First-principles data

- gallium orthovanadate in No. 141, with the lattice vectors of ScVO4: GW (G0W0 from r2SCAN) calculated E_gap 3.9 eV
- dicalcium cuprate in No. 71, biaxial ε_∥ = +1%, (100) plane: PBEsol+DMFT calculated E_gap 1.3 eV [experiment: unstrained Ca2CuO3 (Immm): band gap 1.7 eV (electron spectroscopy)]
- Ag3Cu2 in No. 12: DFT-HSE06 (remark: doubtful: it relaxed to a cell whose proportions differ from the given one's by over 8%) calculated E_gap 0.0 eV
- Zn2Hg4S3Se3 in No. 156, biaxial ε_∥ = -0.75%, (0001) plane: DFT (LDA) calculated E_gap 0.0 eV
- Ag3ScY2 in No. 123: DFT-HSE06 calculated E_gap 0.0 eV
- Ga4InAlP4Sb2 in No. 5: DFT-PBEsol calculated E_gap 0.5 eV
- AgZr4Hf in No. 123: LDA+SOC calculated E_gap 0.0 eV
- Al2ZnCuBa2 in No. 187: DFT-r2SCAN calculated E_gap 0.0 eV
- ZnCa2AsSb in No. 36: DFT-HSE06 calculated E_gap 1.2 eV
- RhPt2Zr2Y in No. 107: DFT-HSE06 calculated E_gap 0.0 eV
- InHfSeS in No. 160: optB88-vdW calculated E_gap 0.0 eV
- CsRbSb2STe3 in P1: PBE0-1/3 calculated E_gap 2.9 eV
- BaAgBr3 in C2/m: DFT-HSE06 calculated E_gap 4.1 eV
- K5H4Br in Immm: r2SCANh calculated E_gap 4.6 eV
- Cd4SeTe3 in No. 6, biaxial ε_∥ = -1.5%, (001) plane: DFT-HSE06 calculated E_gap 1.3 eV
- SrZnAsI in R-3m: rVV10 (remark: doubtful: the gap is so narrow that the bands may be crossed or inverted) calculated E_gap 0.1 eV
- BaSrO4 in No. 12: DD-RSH-CAM calculated E_gap 6.1 eV
- Ga2MgO3Se in No. 1: DFT-HSE06 calculated E_gap 3.4 eV
- CdScCsBr6 in No. 149: LAK calculated E_gap 3.6 eV
- Pb3HgSeTe3 in Amm2: DFT-HSE06 calculated E_gap 0.8 eV
- Ag2SeS in No. 8: AM05 calculated E_gap 0.0 eV
- platinum monosulfide in No. 131: TASK calculated E_gap 1.0 eV [experiment: optical gap 0.8 eV (298 K)]
- Si3C in No. 160, pressure: 7.5 GPa: DFT (LDA) calculated E_gap 0.0 eV
- Sb2S2Te in No. 166, biaxial ε_∥ = -1.5%, (0001) plane: optB86b-vdW calculated E_gap 0.8 eV